First-principles data

compound & case & theory & remark & E$_{vac}$ − E$_{F}$ [eV] & observed \\
\hline
3R-NbSe$_{2}$ & isolated sheet, 3 ML & DFT-LDA & doubtful: the result may have an error that comes from the set-up or the analysis & 5.88 & NbSe2 (P63/mmc): work function = 5.9 eV \\